How well do first-principles methods describe C18H24O2 (P-1)?

Volume
- experiment: 8.66 Å³/atom (233 K, diffraction)
- calculated, r2SCAN+rVV10: 8.02 Å³/atom